* CaCu2Zn2 (I4/mmm): HSE12 volume 18.3 Å³/atom
* 33R-SiC, -1% biaxial strain in the (11-20) plane: DFT-PBEsol lattice constant a 3.059 Å, lattice constant c 82.26 Å, density 3.274 g/cm³, mean distance to the nearest neighbour 1.872 Å, shortest distance from C to its first shell of neighbours 1.871 Å, longest distance from C to its first shell of neighbours 1.880 Å; vs experiment: unstrained SiC (33R, R3m): a = 3.073, c = 82.94 Å (hexagonal axes); unstrained SiC (6H, P63mc): density 3.21 g/cm³
* AlB2-type MgB₂ (P6/mmm, no. 191): mBEEF volume 9.4 Å³/atom; vs experiment: volume 9.68 Å³/atom (diffraction)
* ZnGe₂O₅ (C2/c, no. 15): DFT-PBEsol bulk modulus 164 GPa
* ilmenite-type ZnTiO₃, +0.75% uniaxial strain along [0001]: MS-B86bl volume 10.7 Å³/atom
* K₄IBrCl₂F₄ (Amm2, no. 38): r²SCAN+SOC calculated band gap 2.14 eV
* CrN2 (P63/mmc): MS2 volume 7.8 Å³/atom
* In₂Te (R3̄m, no. 166): DFT-PBEsol volume 29.7 Å³/atom
* AlB₄N₅ (R3m, no. 160), at 20 GPa: DFT-r2SCAN lowest optical phonon at the zone centre (negative if imaginary) 178.5 cm⁻¹, mean lattice thermal conductivity at 300 K 272.9 W/(m K), lattice thermal conductivity across the c axis at 300 K 358.0 W/(m K), mean lattice thermal conductivity at 300 K with a single isotope of each element 343.8 W/(m K)
* Ti₂PdIn (P4/mmm, no. 123): DFT-PBEsol lowest optical phonon at the zone centre (negative if imaginary) 88.02 cm⁻¹
* ordered MgZn₀.₅Cd₀.₅PtO₄ (Imm2, no. 44), +0.5% uniaxial strain along [010]: DD-RSH-CAM calculated smallest direct gap 3.997 eV
* Ba₂CaSe₃ (P3̄m1, no. 164): DFT (LDA) lowest optical phonon at the zone centre (negative if imaginary) 67.46 cm⁻¹
* ordered Cs₀.₅Rb₁.₅KAs (P3m1, no. 156), at 1 GPa: PET-OMAD-S (machine-learned potential) volume 37.6 Å³/atom
* KRbLaYTe₂S₂ (P2/m, no. 10): r²SCAN+rVV10 formation energy -1.92 eV/atom
* SrCaMgPAs (Cmc2₁, no. 36): DFT (LDA) volume 24.5 Å³/atom
* AlB2-type CrB₂, +1.5% shear strain between [1-100] and [11-20]: HISS lowest optical phonon at the zone centre (negative if imaginary) 447.0 cm⁻¹
* MgZrSe₂ (P6₃/mmc, no. 194): DFT-r2SCAN (remark: doubtful) hole mass (harmonic mean over directions) 0.384 m_e
* Ga₂NP (R3m, no. 160), -3% biaxial strain in the (0001) plane: DFT (LDA) volume 14.6 Å³/atom
* SiO2 (P21), at 8 GPa: DFT-PBEsol density 2.795 g/cm³, mean distance to the nearest neighbour 1.604 Å, shortest distance from Si to its first shell of neighbours 1.595 Å, longest distance from Si to its first shell of neighbours 1.619 Å, change in volume -22.35 %; vs experiment: SiO2 (amorphous, fused quartz) at ambient pressure: density 2200 kg/m³ (298 K)
* ThCr2Si2-type SrCo₂Si₂ (I4/mmm, no. 139), -1% biaxial strain in the (001) plane: MACE-MPA-0 (machine-learned potential) (remark: without LO-TO splitting) highest zone-center phonon frequency 330 cm-1
* ordered In₀.₂₅Ga₀.₂₅Al₀.₅Sb (P4̄m2, no. 115): DFT-PBEsol bulk modulus 50 GPa
* Y₂BiO₂ (I4/mmm, no. 139): DFT-PBEsol volume 19.7 Å³/atom
* MgAgBi (P63mc): SevenNet-0 (machine-learned potential) elastic constant C11 53.13 GPa, elastic constant C12 58.79 GPa, elastic constant C13 41.94 GPa, elastic constant C33 47.09 GPa, elastic constant C44 5.41 GPa
* ordered Ag₂S₀.₅Se₀.₅ (P4mm, no. 99): DFT-PBEsol shear modulus (Hill average) 9.77 GPa, Young's modulus (Hill average) 26.23 GPa, elastic constant C11 75.91 GPa, elastic constant C12 21.14 GPa, elastic constant C13 14.84 GPa